1. beta-Y2Si2O7, +0.75% biaxial strain parallel to (100): GGA-PBEsol lowest optical phonon at the zone centre (negative if imaginary) 111.6 cm⁻¹, mean electronic relative permittivity 3.277, long-wavelength refractive index (mean over directions) 1.810; vs measured: unstrained Y2Si2O7 (phase not stated): refractive index 1.731 (at 589 nm, least principal value)
2. Li2Ba2ZrSeS4 [C2/m]: optB88-vdW computed band gap 0.61 eV
3. ZnGeAs2 [R3m]: GGA-PBEsol (remark: doubtful) phonon-limited resistivity at 300 K 57.2 μΩ cm
4. In3Ga3AlAs7 [R3m], constrained to the In3Ga3AlSb7 lattice: SevenNet-l3i5 (machine-learned potential) (remark: without LO-TO splitting) highest zone-center phonon frequency 264 cm-1
5. GaPOSe3 [P1]: GGA-PBEsol volume 23.4 Å³/atom
6. SrV2PdO8 [P-3]: PET-MAD-S 1.6 (machine-learned potential) lowest optical phonon at the zone centre (negative if imaginary) 54.32 cm⁻¹
7. GeI2 [R-3m]: evGW0@r2SCAN computed band gap 2.91 eV; vs measured: GeI2 (P-3m1): band gap 2.59 eV (optical measurement)
8. KBaSF [P4/nmm]: PET-MAD-S 1.6 (machine-learned potential) (remark: without LO-TO splitting) highest zone-center phonon frequency 302 cm-1
9. Ta2NbCN2 [Ama2]: GGA-PBEsol density of states within about 0.4 eV of the Fermi level 0.246 states/eV per atom, shear modulus (Hill average) 172.3 GPa, Young's modulus (Hill average) 434.6 GPa, Poisson's ratio (Hill average) 0.262, longitudinal speed of sound in a polycrystal 6.686 km/s, transverse speed of sound in a polycrystal 3.799 km/s
10. W3MoAl2C2 [P3m1]: HSE computed band gap 0.00 eV
11. W3Ta [R-3m]: vdW-DF density of states within about 0.4 eV of the Fermi level 0.406 states/eV per atom
12. CaZrPbO5 [P-1]: SevenNet-l3i5 (machine-learned potential) bulk modulus 119 GPa
13. ZrAuIn [P63/mmc]: optB88-vdW (remark: doubtful: it includes the strain energy of another functional's geometry) energy relative to the F-43m structure 52.64 meV/atom
14. Pd4Al3In5 [P-43m]: r²SCAN formation energy -0.47 eV/atom
15. Mo2B [P-31m]: MS-PBEl density of states within about 0.4 eV of the Fermi level 0.511 states/eV per atom
16. YPdAg4 [F-43m]: BLYP formation energy -0.25 eV/atom
17. Sr2NiCuP2 [P-6m2]: PBEsol+DMFT computed band gap 0.00 eV
18. Be3ZnSeTe3 [Pm]: r²SCAN density 5.067 g/cm³, mean distance to the nearest neighbour 2.383 Å, lattice constant a 6.934 Å, lattice constant b 3.999 Å, lattice constant c 6.948 Å, β of the conventional cell 109.5 °
19. Ga3GeCN3 [Pm], constrained to the Ga3SiCN3 lattice: r²SCAN mean distance to the nearest neighbour 1.905 Å, mean distance from the Ge site to its 4 nearest neighbours 1.889 Å
20. Sc3Se2S [Cmcm]: r²SCAN formation energy -1.91 eV/atom
21. PdRu7Si4 [I-42m]: mBEEF density of states within about 0.4 eV of the Fermi level 1.055 states/eV per atom
22. Fe2CoMn2Ni [P4mm]: MACE-MPA-0 (machine-learned potential) volume 10.9 Å³/atom
23. GaAlNP [P3m1]: DFT-LDA lowest optical phonon at the zone centre (negative if imaginary) 67.87 cm⁻¹
24. beta1-Cu3Al: EAM (force field) volume 11.3 Å³/atom
25. Li2TiN2 [P-3m1], uniaxial strain ∥ [1-100]: -1.2%: r²SCAN lowest optical phonon at the zone centre (negative if imaginary) 107.8 cm⁻¹, mean electronic relative permittivity 8.830, long-wavelength refractive index (mean over directions) 2.972
26. La2AgIn3 [P3m1], at 6 GPa: r²SCAN change in volume -8.452 %
27. MgInAlSe3S [P1]: r²SCAN static dielectric constant 8.0
28. SrSbAs2 [C2/m]: SevenNet-l3i5 (machine-learned potential) volume 29.1 Å³/atom
29. Sr2LuAsO6 [C2/m]: GGA-PBEsol computed band gap 3.68 eV
30. Rb2ZrCl2Br4 [C2/m]: GGA-PBEsol (remark: without LO-TO splitting) highest zone-center phonon frequency 305 cm-1
31. In2VAsO8 [Amm2]: PET-OMAD-S (machine-learned potential) shear modulus (Hill average) 41.06 GPa, Young's modulus (Hill average) 104.7 GPa, highest zone-centre vibration of the computed cell 914.4 cm⁻¹, energy of mixing from InVO4 and InAsO4 in the Cmcm structure 2.307 meV/atom, Poisson's ratio (Hill average) 0.275, longitudinal speed of sound in a polycrystal 5.165 km/s
32. HfPd [P4/nmm]: PET-OMat-S (machine-learned potential) volume 18.4 Å³/atom